Task: estimate the B3LYP result for orthorhombic Li2ZnAl2(CN2)5 (#20).
Answer: static k value 14.2

Q: What does r2SCAN+U, with HSE06's ε∞ give for rhombohedral CaBiFeTiO6 (#146)?
A: The static k value is 55.1.

Q: What does DFT-r2SCAN give for monoclinic MgGa6Al5Nb3O24 (#8)?
A: The static k value is 28.1.

Q: What does DFT-r2SCAN give for monoclinic tantalum oxyphosphate (TaO(PO4)) (#9)?
A: The static k value is 54.3.

Q: What does PBEsol+U give for monoclinic ScCr2Nb3O12 (#13)?
A: The static k value is 25.4.

Task: estimate the DFT-r2SCAN result for NaAlO2 (I-42d).
Answer: static k value 6.5

Q: What does r2SCAN+U, with HSE06's ε∞ give for gamma-Fe2SiO4 (Fd-3m)?
A: The static k value is 10.1.
Experimentally, Fe2SiO4 (Pnma) has a static permittivity of 8.92 (along a, two-terminal capacitance at 1 MHz).

Q: What does DFT-HSE06 give for MoO3 (P212121)?
A: The static k value is 20.4.
Measurements on MoO3 (Pnma) find a static permittivity of 17 (at 1 kHz).

Task: estimate the r2SCAN, with PBEsol's ε∞ result for Gd3NbO7 (Ama2).
Answer: static k value 39.7

Task: estimate the DFT-r2SCAN result for monoclinic La2YTa3O12 (#15).
Answer: static k value 21.3

Q: What does r2SCAN+U, with HSE06's ε∞ give for orthorhombic chromium tantalate (CrTaO4) (#65)?
A: The static k value is 65.1.
Experiment gives CrTaO4 (P42/mnm) a static permittivity of 9.7 (ceramic, at 4 GHz).

Q: What does r2SCAN+U, with HSE06's ε∞ give for monoclinic ferric titanate (Fe2TiO5) (#15)?
A: The static k value is 47.6.

Q: What does HSEsol give for Sb4BO6(BO3) (P21)?
A: The static k value is 12.5.

Q: What does HSEsol give for monoclinic BaIn4Se7 (#7)?
A: The static k value is 11.1.

Task: estimate the DFT-r2SCAN result for rhombohedral Ba2NbSbO6 (#146).
Answer: static k value 23.2

Q: What does DFT-HSE06 give for triclinic Sb3O3(BO3) (#2)?
A: The static k value is 14.5.

Task: estimate the DFT-r2SCAN result for BaSr2Be4Si4B4O21 (Pmn21).
Answer: static k value 10.1

Q: What does HSE06+D3 give for monoclinic PbSbSeSF (#12)?
A: The static k value is 45.8.

Task: estimate the DFT-r2SCAN result for monoclinic Cd2Si2As3P (#5).
Answer: static k value 13.4

Q: What does r2SCAN+rVV10 give for orthorhombic TiO(SeO3) (#19)?
A: The static k value is 26.9.

Task: estimate the r2SCANh result for tetragonal ZnGa2SiAs4 (#121).
Answer: static k value 12.3

Task: estimate the PBEsol+U result for monoclinic CaCrP2O7 (#9).
Answer: static k value 10.4

Q: What does DFT-r2SCAN give for melilite-type Y2Be2SiO7?
A: The static k value is 10.7.

Task: estimate the DFT-r2SCAN result for Zr3Ni3Sb4 (I-43d).
Answer: static k value 45.9